According to PBE+D3(BJ), the (11-20) surface of CuGaSTe (R3m) (7.9 Å film) has a calculated smallest valence-to-conduction band gap at the same k-point of 1.088 eV.
According to HSE06@PBE, the tetragonal AlTaO4 (100) surface (I-4m2, tetragonal) (t_film = 3.8 Å) has a calculated smallest valence-to-conduction band gap at the same k-point of 6.424 eV.
According to PBE+D3, the orthorhombic ordered Sn0.25Si0.25Ge0.5 (010) surface (Fmm2, orthorhombic) (H-capped slab of thickness 9.9 Å) has a calculated smallest valence-to-conduction band gap at the same k-point of 0.808 eV.
At the HSE06@PBE level, the (001) surface of HfZrO4 (P-421m) (12.9 Å film) shows a calculated smallest valence-to-conduction band gap at the same k-point of 5.544 eV.
At the HSE06@PBE level, the (110) surface of zinc-blende BeS (F-43m) (20.7 Å film) shows a calculated smallest valence-to-conduction band gap at the same k-point of 4.265 eV.
According to HSE06@PBE, the beta-Ga2Se3 (010) surface (t_film = 5.8 Å) has a calculated smallest valence-to-conduction band gap at the same k-point of 2.542 eV. Measurements on bulk Ga2Se3 (β, Cc) find a band gap of 1.98 eV (300 K, electrical).
At the HSE06@PBE level, a freestanding sheet of monoclinic BiSbSeTe2 (C2/m, monoclinic) (1-layer-thick film) shows a calculated smallest valence-to-conduction band gap at the same k-point of 1.470 eV.
According to HSE, monoclinic ordered HfS1.5Se0.5 (Cm, monoclinic) has a calculated smallest valence-to-conduction band gap at the same k-point of 1.452 eV.
At the HSE06@PBE level, α-GeSe (Pnma) shows a calculated smallest valence-to-conduction band gap at the same k-point of 1.436 eV. In experiments on GeSe (Pnma), the smallest direct gap is 1.15 eV (single crystal, room-temperature absorption).
According to LDA, the Sr2PbO4-type Cd2SnO4 (010) surface (t_film = 10.0 Å) has a calculated smallest valence-to-conduction band gap at the same k-point of 0.662 eV.
According to PW91, the (11-20) surface of AlBN2 (P3m1) (4.3 Å film) has a calculated smallest valence-to-conduction band gap at the same k-point of 1.951 eV.
According to GGA-PBE, the tetragonal Ba2HfO4 (001) surface (I4/mmm, tetragonal) (t_film = 20.4 Å) has a calculated smallest valence-to-conduction band gap at the same k-point of 2.933 eV.
At the PBE+D3(BJ) level, a (001)-oriented film of KI (ca. 10 Å thick, outermost potassium exchanged for rubidium) shows a calculated smallest valence-to-conduction band gap at the same k-point of 3.991 eV.
At the WC level, the (11-20) surface of SnCdTe2 (R-3m) (4.4 Å film) shows a calculated smallest valence-to-conduction band gap at the same k-point of 1.343 eV.
According to GGA-PBE, orthorhombic Ga2S2Se (Imm2, orthorhombic) has a calculated smallest valence-to-conduction band gap at the same k-point of 0.625 eV.
At the HSE06@PBE level, a freestanding sheet of trigonal ordered Ga0.5Al0.5Te (P3m1, trigonal) (thickness of 3 layers) shows a calculated smallest valence-to-conduction band gap at the same k-point of 2.092 eV.
According to HSE, a freestanding sheet of monoclinic ZrSnS4 (P2/m, monoclinic) (thickness of 3 layers) has a calculated smallest valence-to-conduction band gap at the same k-point of 1.717 eV.
At the GGA-PBEsol level, the trigonal ordered Sn0.5Ge0.25Si0.25 (11-20) surface (P3m1, trigonal) (H-capped slab of thickness 8.4 Å) shows a calculated smallest valence-to-conduction band gap at the same k-point of 1.155 eV.
At the HSE06@PBE level, a freestanding sheet of hexagonal BN (P-6m2, hexagonal) (thickness of 5 layers) shows a calculated smallest valence-to-conduction band gap at the same k-point of 5.868 eV. Experiment gives BN (hexagonal (h-BN), P63/mmc) a smallest direct gap of 6.45 eV (film, doped, 300 K, photocurrent excitation spectroscopy).
At the HSE level, the cubic LiAlH4 (110) surface (P-43m, cubic) (t_film = 14.2 Å) shows a calculated smallest valence-to-conduction band gap at the same k-point of 5.154 eV.
According to GGA-PBE, the monoclinic InGaAlN3 (010) surface (Cm, monoclinic) (t_film = 9.7 Å) has a calculated smallest valence-to-conduction band gap at the same k-point of 1.379 eV.
At the LDA level, hexagonal MoSn2 (P6_222, hexagonal) shows a calculated smallest valence-to-conduction band gap at the same k-point of 0.322 eV.
According to LDA, Li2Sr2CTe (Pmn21) has a calculated smallest valence-to-conduction band gap at the same k-point of 0.606 eV.
At the HSE06@PBE level, the cubic AlN (110) surface (F-43m, cubic) (t_film = 7.7 Å) shows a calculated smallest valence-to-conduction band gap at the same k-point of 4.041 eV. Experimentally, AlN (F-43m) has a smallest direct gap of 5.93 eV (film, spectroscopic ellipsometry).
According to HSE06@PBE, orthorhombic SnGePI (Pmn2_1, orthorhombic) has a calculated smallest valence-to-conduction band gap at the same k-point of 1.409 eV.
According to HSE06@PBE, 3R-MoSe2 (R3m) has a calculated smallest valence-to-conduction band gap at the same k-point of 2.152 eV. Experimentally, MoSe2 (P63/mmc) has a smallest direct gap of 1.42 eV (bulk).
According to r²SCAN, the orthorhombic In2AlP2As (100) surface (Imm2, orthorhombic) (t_film = 8.3 Å) has a calculated smallest valence-to-conduction band gap at the same k-point of 1.819 eV.
According to r²SCAN, the wurtzite InSb (10-10) surface (t_film = 15.9 Å) has a calculated smallest valence-to-conduction band gap at the same k-point of 0.725 eV. When bulk InSb (F-43m) is measured, the band gap is 0.16 eV.
According to HSE06+D3(BJ)-ATM, the rhombohedral ordered Mg0.75Zn0.25O (11-20) surface (R-3m, rhombohedral) (t_film = 4.5 Å) has a calculated smallest valence-to-conduction band gap at the same k-point of 2.020 eV.
At the GGA-PBE level, the rhombohedral Pb4SnS5 (11-20) surface (R-3m, rhombohedral) (t_film = 6.3 Å) (remark: doubtful: the gap is so narrow that the bands may be crossed or inverted) shows a calculated smallest valence-to-conduction band gap at the same k-point of 0.159 eV.
At the HSE level, orthorhombic Ca2Ge shows a calculated smallest valence-to-conduction band gap at the same k-point of 0.754 eV.
At the HSE06@PBE level, the orthorhombic Bi2Se3 (001) surface (Pnma, orthorhombic) (t_film = 5.7 Å) shows a calculated smallest valence-to-conduction band gap at the same k-point of 1.437 eV. As measured, bulk Bi2Se3 (tetradymite type, R-3m) has a band gap of 0.28 eV.